DFT results

Crystal	Symmetry	System	Theory	Result	experiment
HfNi6Al	P4/mmm	-	r²SCAN	bulk resistivity at room temperature 18.2 μΩ-cm	-
Co2NiCu3Sn6	No. 148	under 12 GPa	N12	volume 15.8 Å3/atom	-
MoRh	No. 187	-	PBEsol	bulk resistivity at room temperature 12.4 μΩ-cm	-
Mo6B2Ge	No. 149	-	MS-PBEl	E_f 0.26 eV per atom	-
Ir3Zn	I4/mmm	-	HSE06	E_f -0.10 eV per atom	-
Rb5InC2O6F2	No. 6	-	HISS+SOC	average electron effective mass 1.08 m_e	-
Co3Ge	No. 221	-	BLYP	net magnetic moment μ 0.78 μB/atom	-
HBr phase III	-	-	vdW-DF-cx	volume 21.6 Å3/atom	volume = 23.36 Å³/atom (diffraction)
NiAgCu3	Imm2	-	HSE06	lowest ω_opt(Γ) (< 0 if imaginary) 98.33 cm^-1	-
Ca2Pb3O8	No. 12	-	r²SCAN	⟨d⟩ from the Pb site to its 6 NNs 2.193 Å	-
AcSeCl	No. 216	-	r²SCAN	cell parameter a 7.235 Å; mass density 5.989 g/cm³; mean nearest-neighbour distance 3.133 Å; mean interatomic distance between selenium and its 4 nearest neighbouring atoms 3.133 Å	-
MoNi2Ga	No. 123	-	BEEF-vdW	E_f -0.18 eV per atom	-